[HSE06] GdCuO2 [P63/mmc]: elastic stiffness constant C33 = 260.9 GPa, elastic stiffness constant C44 = 14.47 GPa, highest spin magnetic moment among all atomic sites = 6.936 μB, polycrystalline Poisson's ratio ν (Hill average) = 0.366
[PET-OMAD-S+D3(BJ) (machine-learned potential)] tetragonal ordered BaTe₀.₅S₀.₅ [P4/mmm, #123]: enthalpy of mixing ΔH_mix from the Fm3̄m end members BaTe and BaS = 88.73 meV per atom
[r2SCAN] tetragonal Ti₃Cu₄ [I4/mmm, #139], (001) biaxial strain, ε = +1%: density of states within about 0.2 eV of the Fermi energy = 0.398 states/eV per atom, spin polarisation in the vicinity of the Fermi level = -6.50 %, highest spin magnetic moment among all atomic sites = 0.377 μB, strain energy = 1.761 meV per atom, average in-plane normal stress (+ tensile, − compressive) = 2.169 GPa [lab value: unstrained Ti3Cu4 (I4/mmm): ordered moment 0.17 μB (single crystal, for Ti, 5 K, single-crystal neutron diffraction)]
[evGW0@r2SCAN] tetragonal ordered AlP₀.₅As₀.₂₅Sb₀.₂₅ [I4̄, #82]: calculated Eg = 2.04 eV
[r2SCAN] Heusler ZrRu₂Sn: crystallographic density Dx = 10.28 g/cm³, average nearest-neighbour interatomic distance = 2.786 Å, a-axis length = 6.434 Å, average distance from the Zr site to its 8 nearest neighbors = 2.786 Å
[r2SCAN] triclinic CaMg₂Al₂Se₆ [P1, #1]: static εr = 7.9
[HLE17] trigonal ScAgSe₂ [P3m1, #156]: harmonic mean of the directional hole effective masses = 0.432 m_e
[LDA] tetragonal ordered Si₀.₅Ge₀.₁Sn₀.₄ [I4̄m2, #119], under an applied pressure of 8 GPa: volume per atom = 22.6 Å³ per atom